GGA-PBEsol run on Cr-Fe-Al compound Cr₂FeAl [Pmmm, orthorhombic], (001) in-plane biaxial strain of -1.2% (remark: doubtful) finished: DOS within ~0.2 eV of E_F = 0.933 states/eV per atom, mean magnitude of the group velocity on the Fermi surface = 2.388 10⁵ m/s, spin polarisation of the electronic states near the Fermi level = -41.34 %, max. atomic spin moment m_s = 1.126 μ_B, strain energy per atom = 4.222 meV/atom, mean in-plane stress σ_∥ (positive = tensile) = -4.701 GPa
LDA run on In2Pb [C2/m] finished: DOS within ~0.2 eV of E_F = 0.423 states/eV per atom
PBEsol+SOC run on Mn-Ga compound Mn₃Ga [Fm3̄m, cubic] finished: DOS within ~0.2 eV of E_F = 1.226 states/eV per atom, max. atomic spin moment m_s = 3.483 μ_B, max. abs. orbital moment on a single atom = 0.018 μ_B [observed: Mn3Ga (I4/mmm): ordered moment = 3 μB (powder, for Mn, neutron diffraction)]
AM05 run on Al₄NAs₃ [Amm2, orthorhombic], +3% biaxial strain in (010), no Poisson relaxation (remark: doubtful: the average over energy may be far from the value at the Fermi level itself, and can even change the other way) finished: DOS within ~0.2 eV of E_F = 0.119 states/eV per atom
revTPSS run on beryllium zinc lead arsenide (BeZnPb₂As₄) [I4̄2m, tetragonal] finished: DOS within ~0.2 eV of E_F = 0.072 states/eV per atom
SG4 run on Y-Co-In compound YCoIn₂ [Cmcm, orthorhombic] finished: DOS within ~0.2 eV of E_F = 0.777 states/eV per atom
vdW-DF-C09 run on Ti₆CSb₂ [P6̄2m, hexagonal] finished: DOS within ~0.2 eV of E_F = 0.966 states/eV per atom
r²SCAN-L run on Ca-Ti-Nb-Ir compound CaTiNbIr₂ [I4̄m2, tetragonal] finished: DOS within ~0.2 eV of E_F = 0.627 states/eV per atom
PBEsol+SOC run on Sr-Zr-Pd compound SrZrPd₂ [P4/mmm, tetragonal], (001) in-plane biaxial strain of -1% finished: DOS within ~0.2 eV of E_F = 0.672 states/eV per atom, mean magnitude of the group velocity on the Fermi surface = 3.944 10⁵ m/s
mBEEF run on calcium nickel aluminum silicide (CaNiAlSi₂) [I4̄m2, tetragonal] finished: DOS within ~0.2 eV of E_F = 0.240 states/eV per atom
HSE run on Ag8Ga [I4/mmm] finished: DOS within ~0.2 eV of E_F = 0.244 states/eV per atom
r²SCAN+D3(BJ) run on tin vanadium sulfide (SnVS₄) [R3m, rhombohedral] finished: DOS within ~0.2 eV of E_F = 0.187 states/eV per atom, spin polarisation of the electronic states near the Fermi level = 59.01 %, max. atomic spin moment m_s = 1.162 μ_B
r²SCAN+rVV10 run on Zr-Mo-Al compound ZrMoAl₆ [P4/mmm, tetragonal] finished: DOS within ~0.2 eV of E_F = 0.297 states/eV per atom
GGA-PBEsol run on Cr₂La₂O₃Se₂ [I4/mmm, tetragonal], with the lattice vectors of La₂Cr₂O₃S₂ finished: DOS within ~0.2 eV of E_F = 0.479 states/eV per atom, spin polarisation of the electronic states near the Fermi level = 11.87 %, max. atomic spin moment m_s = 1.482 μ_B
GGA-PBEsol run on In-Ga-Bi compound In₃Ga₂Bi₅ [R3m, rhombohedral], with the lattice vectors of In₃Ga₂Sb₅ finished: DOS within ~0.2 eV of E_F = 0.091 states/eV per atom
rVV10 run on Ta-Pd compound TaPd₂ [Immm, orthorhombic], -2.25% [001] uniaxial strain, lateral dimensions fixed finished: DOS within ~0.2 eV of E_F = 0.609 states/eV per atom, mean magnitude of the group velocity on the Fermi surface = 4.983 10⁵ m/s, strain energy per atom = 9.028 meV/atom, uniaxial stress σ (positive in tension) = -8.239 GPa
r²SCAN+rVV10 run on Ta-W compound Ta₅W [P4/mmm, tetragonal] finished: DOS within ~0.2 eV of E_F = 1.092 states/eV per atom
r²SCAN+rVV10 run on CuGeSiP₃ [Cm, monoclinic] finished: DOS within ~0.2 eV of E_F = 0.050 states/eV per atom
LDA run on CuPt-ordered Ga₂AsSb, +3% biaxial strain in (0001), no Poisson relaxation finished: DOS within ~0.2 eV of E_F = 0.045 states/eV per atom, strain energy per atom = 20.27 meV/atom, mean in-plane stress σ_∥ (positive = tensile) = 3.989 GPa
HSE12s run on zirconium tin nitride (Zr₂SnN) [R3m, rhombohedral], with the lattice vectors of Ti₂SnN finished: DOS within ~0.2 eV of E_F = 0.233 states/eV per atom, mean magnitude of the group velocity on the Fermi surface = 8.387 10⁵ m/s
GGA-PBEsol run on Sn₅Ge₂Si₃ [R3m, rhombohedral], P = 3 GPa finished: DOS within ~0.2 eV of E_F = 0.198 states/eV per atom
HSE run on calcium scandium carbide (Ca₂ScC₃) [Immm, orthorhombic], with the lattice vectors of Ca₂ScO₃ finished: DOS within ~0.2 eV of E_F = 0.582 states/eV per atom
LAK run on tin silicide (Sn₃Si₇) [I4̄m2, tetragonal], P = 0.5 GPa finished: DOS within ~0.2 eV of E_F = 0.085 states/eV per atom
HISS+SOC run on Hf-Ti-Rh compound HfTiRh₆ [P4/mmm, tetragonal] finished: DOS within ~0.2 eV of E_F = 0.550 states/eV per atom